First-principles data

formula; space group; system; lab value; functional; result
Ag2CdSnTe4; I-42m; +2% uniaxial strain along [001], other dimensions held; -; HSE; computed band-gap energy 0.53 eV
MgY2Ni9; R3m; -; -; HSEsol; "electronic DOS in a window of about ±0.4 eV centered on the Fermi energy 0.271 states/eV per atom; DOS spin polarization near EF 3.71 %; maximum local spin moment 0.667 μ_B"
ScAg5As; P4/mmm; -; -; MACE-MPA-0 (machine-learned potential); bulk modulus 69 GPa
KS; P63/mmc; started as NiAs type; -; HSE; computed band-gap energy 0.00 eV
As2SO2; C2; under biaxial strain of +3% in the (001) plane; -; HSE06+D3; "unit-cell parameter a 10.30 angstrom; b lattice parameter 4.598 angstrom; unit cell dimension c 5.051 angstrom; density ρ 3.324 g cm⁻³; mean nearest-neighbour (NN) spacing 1.892 angstrom; shortest O nearest-neighbour distance 1.796 angstrom"
MgAg2GeS4; I-42m; -; -; HSE; average volume per atom 22.5 Å³ per atom
W2MoCo3; Pmm2; -; -; HSE; heat of formation 0.63 eV/atom
α-molybdenum diboride; P6/mmm; under biaxial strain of +3% in the (11-20) plane; unstrained MoB2 (P6/mmm): volume 8.27 Å³/atom (diffraction); r2SCAN+D3(BJ); average volume per atom 9.0 Å³ per atom